Simulation summary

Cu2InScO4 (P-3m1)
functional: revPBE
calculated band gap: 0.7 eV

tin (Sn) (Imma), biaxially strained by -1.5% in the (001) plane
functional: GFN1-xTB (tight binding)
remark: doubtful
energy relative to the unstrained cell: 8.684 meV/atom
mean in-plane stress, positive in tension: -4.378 GPa

AgSiF6 (P-1)
functional: DFT-LDA
remark: doubtful: it relaxed to a cell whose proportions differ from the given one's by over 8%
density of states within about 0.2 eV of the Fermi level: 1.042 states/eV per atom

PbSi3C4 (P3m1)
functional: PET-OMat-S+D3(BJ) (machine-learned potential)
formation energy: 0.3 eV per atom

L10 NiFe (P4/mmm), initially P4/mmm
functional: r²SCAN
magnetic moment: 1.8 μB per atom
observed: Fe0.5Ni0.5 (alloy, Fm-3m): saturation moment per atom 1.69 μB (experimental value quoted from Swartzendruber et al.)

La2Ag2Ti3O10 (I4/mmm), at 10 GPa
functional: DFT-LDA
change in volume: -5.449 %

MgSnZn2O4 (C2/m), at 4 GPa
functional: r²SCAN
lattice constant a: 10.05 Å
lattice constant b: 3.018 Å
lattice constant c: 6.053 Å
density: 6.173 g/cm³
mean distance to the nearest neighbour: 2.105 Å
shortest distance from Mg to its first shell of neighbours: 2.104 Å

Ba2LaTaO6 (Pmm2), at 2 GPa
functional: GGA-PBEsol
longest distance from La to its first shell of neighbours: 2.408 Å
change in volume: -3.140 %